First-principles data

Experiment gives unstrained AgInO2 (3-layer polytype, R-3m) a smallest direct gap of 3.0 eV (powder, diffuse reflectance). According to GW (G₀W₀@PBE), 2H-AgInO2 (space group P63/mmc) (-3% biaxial strain in the (0001) plane) has a calculated smallest direct gap of 1.931 eV. At the PBEsol level, ScGaO3 (space group P63/mmc) shows a calculated smallest direct gap of 3.064 eV. At the GFN1-xTB (tight binding) level, AlB<sub>3</sub>N<sub>4</sub> (space group Imm2, no. 44) (remark: doubtful: it relaxed to a cell whose proportions differ from the given one's by over 8%) shows a calculated smallest direct gap of 1.391 eV. At the LDA level, HfTi3O8 (space group C222) shows a calculated smallest direct gap of 2.155 eV. At the PBEsol0 level, In<sub>3</sub>Ga<sub>3</sub>PAs<sub>5</sub> (space group Pmm2, no. 25) (+1.5% uniaxial strain along [001], other dimensions held) shows a calculated smallest direct gap of 1.387 eV. In experiments on unstrained Si3N4 (P31c), the optical gap is 5.6 eV (powder, diffuse reflectance edge). According to r2SCAN0, alpha-Si<sub>3</sub>N<sub>4</sub> (+3% biaxial strain in the (0001) plane) has a calculated smallest direct gap of 6.699 eV. At the LDA+U level, alpha-TiNBr shows a calculated smallest direct gap of 0.936 eV. According to r2SCANh, Cu<sub>2</sub>InAlS<sub>4</sub> (space group P-3m1, no. 164) has a calculated smallest direct gap of 2.242 eV. According to PBEsol, LiBiO<sub>2</sub> (space group I4<sub>1</sub>/amd, no. 141) (remark: doubtful) has a calculated smallest direct gap of 0.371 eV. As measured, GaN (F-43m) has a band gap of 3.3 eV (cubic). According to PBE, zinc-blende GaN has a calculated smallest direct gap of 1.541 eV. According to LDA, PbZr<sub>3</sub>O<sub>4</sub>H<sub>6</sub> (space group Fm-3m, no. 225) (at 12 GPa) has a calculated smallest direct gap of 1.529 eV. According to PBEsol, CaPbAl4Se8 (space group P422) has a calculated smallest direct gap of 2.578 eV. According to rSCAN, LuCl<sub>3</sub> (space group P6<sub>3</sub>/m, no. 176) (on the lattice of LaCl3) has a calculated smallest direct gap of 5.012 eV. According to r2SCAN, a sheet of W<sub>2</sub>SeTe<sub>3</sub> has a calculated smallest direct gap of 1.210 eV. At the PBE0 level, Ba<sub>2</sub>ZrTiO<sub>6</sub> (space group P4/mmm, no. 123) (+3% uniaxial strain along [110]) shows a calculated smallest direct gap of 4.016 eV. According to HSE06@PBE, Na<sub>2</sub>Mg<sub>2</sub>CS (space group P4mm, no. 99) (+0.75% biaxial strain in the (001) plane) has a calculated smallest direct gap of 1.600 eV. At the r2SCAN level, Cd2HfSnO6 (space group I4/m) shows a calculated smallest direct gap of 1.602 eV. According to GLLB-SC, HfCl4 (space group P2/c) has a calculated smallest direct gap of 6.301 eV. At the PBEsol level, ScGaN<sub>2</sub> (space group C2/m, no. 12) (+1% biaxial strain in the (001) plane) shows a calculated smallest direct gap of 1.343 eV. Experiment gives unstrained CuI (zincblende, F-43m) a band gap of 3.1 eV. According to LDA, wurtzite CuI (-0.8% uniaxial strain along [0001]) has a calculated smallest direct gap of 1.712 eV. At the HSE06 level, Al<sub>2</sub>AsP (space group R3m, no. 160) shows a calculated smallest direct gap of 3.013 eV. At the PBE level, GeSiO<sub>4</sub> (space group P2<sub>1</sub>, no. 4) (+3% uniaxial strain along [100], other dimensions held) shows a calculated smallest direct gap of 3.966 eV. According to PBE, BaSrHfTiO<sub>6</sub> (space group F-43m, no. 216) (-1.5% biaxial strain in the (001) plane) has a calculated smallest direct gap of 2.469 eV. In experiments on MgZnO2 (alloy, P63mc), the band gap is 4.5 eV (film). At the PBE level, MgZnO<sub>2</sub> (space group Cm, no. 8) (+3% shear strain between [100] and [010]) shows a calculated smallest direct gap of 1.707 eV. At the PBE level, In<sub>4</sub>Ga<sub>2</sub>P<sub>3</sub>As<sub>3</sub> (space group Cm, no. 8) (+3% biaxial strain in the (001) plane) (remark: doubtful: the gap is so narrow that the bands may be crossed or inverted) shows a calculated smallest direct gap of 0.095 eV. At the TPSS level, InAg<sub>7</sub>O<sub>4</sub> (space group P2/m, no. 10) shows a calculated smallest direct gap of 0.910 eV. According to PBE, CaSrZr<sub>2</sub>O<sub>6</sub> (space group P4/mmm, no. 123) has a calculated smallest direct gap of 3.658 eV. When unstrained SnS2 (P-3m1) is measured, the smallest direct gap is 2.88 eV (optical measurement). According to PBE+D3, 4H-SnS<sub>2</sub> (space group P6<sub>3</sub>mc, no. 186) (-1.6% biaxial strain in the (0001) plane) has a calculated smallest direct gap of 1.397 eV. Experiment gives ZrO2 (monoclinic, P21/c) a smallest direct gap of 5.3 eV (electron energy loss spectroscopy). According to GW (G₀W₀@PBE), cubic ZrO<sub>2</sub> (space group Fm-3m, no. 225) has a calculated smallest direct gap of 5.045 eV. According to HSE06@PBE, K3SbS4 (space group Cmc21) (+2% biaxial strain in the (001) plane) has a calculated smallest direct gap of 3.220 eV. When unstrained Hf2SSe3 (alloy, P-3m1) is measured, the band gap is 1.35 eV (300 K, optical absorption edge). At the PBE+D3(BJ) level, Hf2SSe3 (space group P-3m1) (+2% biaxial strain in the (0001) plane, other dimensions held) shows a calculated smallest direct gap of 1.284 eV. As measured, SbRb3 (cubic, Li3Bi type, Fm-3m) has a band gap of 1.0 eV (p-type). According to GW (G₀W₀@PBE), SbRb<sub>3</sub> (space group Fm-3m, no. 225) (on the lattice of SbK3) has a calculated smallest direct gap of 2.033 eV.